formula & space group & system & observed & functional & result \\
\hline
Li2HAsS4 & P1 & - & - & PBEsol & ΔHf -0.55 eV/atom \\
Ni2In-type CaH2 & P63/mmc, no. 194 & initial space group P63/mmc & CaH2 (Pnma): volume 12.23 Å³/atom (293 K, diffraction) & LDA & volume per atom 10.3 Å³ per atom \\